Calculated properties

When Ge$_2$Pt$_2$Th (P4/nmm) is calculated with DFT-PBEsol, the theoretical E$_{gap}$ is 0.00 eV.
We ran RPBE on Al$_5$Ir (R$\bar{3}$c) (+1.6% biaxial strain in the (0001) plane, other dimensions held) and found that its theoretical E$_{gap}$ is 0.00 eV.
We ran GW (G0W0@PBE) on A-lanthanum oxide (+1% biaxial strain in the (0001) plane) and found that its theoretical E$_{gap}$ is 5.05 eV. In the lab, unstrained La2O3 (P-3m1) shows a band gap of 6.0 eV.
When Ge$_9$Sn (R3m) (-3.6% uniaxial strain along [1-100]) is calculated with DFT-PBEsol, the theoretical E$_{gap}$ is 0.00 eV. Experimentally, Ge0.9Sn0.1 (alloy, Fd-3m) has a smallest direct gap of 0.53 eV (film, 59 nm, 82 K, photovoltage spectroscopy).
When Al$_2$GaInP$_4$ (P3m1) is calculated with DFT (LDA), the theoretical E$_{gap}$ is 1.11 eV.
We ran HSE06@PBE on MoO$_9$W$_2$ (Cmmm) (+2.25% biaxial strain in the (001) plane) and found that its theoretical E$_{gap}$ is 1.80 eV.
We ran AM05 on Cd$_2$SeTe (P$\bar{4}$m2) and found that its theoretical E$_{gap}$ is 0.36 eV.
We ran AM05 on Li$_2$Pd$_7$Pt$_7$ (Cm) (+0.8% biaxial strain in the (010) plane) and found that its theoretical E$_{gap}$ is 0.00 eV.
When a sheet of ClInPTa (+3% biaxial strain in its plane) is calculated with HSEsol, the theoretical E$_{gap}$ is 0.00 eV.
We ran revPBE on C$_5$Nb$_2$Ta$_8$ (C2/m) (+4.5% uniaxial strain along [100], other dimensions held) and found that its theoretical E$_{gap}$ is 0.00 eV.
We ran LDA (VWN) on Pb$_5$STe$_4$ (I4/mmm) and found that its theoretical E$_{gap}$ is 0.41 eV.
We ran DFT (LDA) on BaSrZr2O6 (Pmm2) (+2.4% uniaxial strain along [001], other dimensions held) and found that its theoretical E$_{gap}$ is 3.29 eV.
We ran optB88-vdW on B$_2$CdHfO$_6$ (R$\bar{3}$) (+2.4% biaxial strain in the (0001) plane) and found that its theoretical E$_{gap}$ is 3.79 eV.
When Pt3PdGeSi3 (Pm) (-0.8% biaxial strain in the (001) plane) is calculated with RPBE, the theoretical E$_{gap}$ is 0.00 eV.
We ran DFT-PBE on C$_2$SiTa$_3$ (P$\bar{3}$m1) and found that its theoretical E$_{gap}$ is 0.00 eV.
We ran rVV10 on α-tin selenide (+1.2% shear strain between [001] and [100]) (remark: doubtful) and found that its theoretical E$_{gap}$ is 0.74 eV. In experiments on unstrained SnSe (orthorhombic layered, Pnma), the band gap is 0.98 eV (80 K, optical absorption).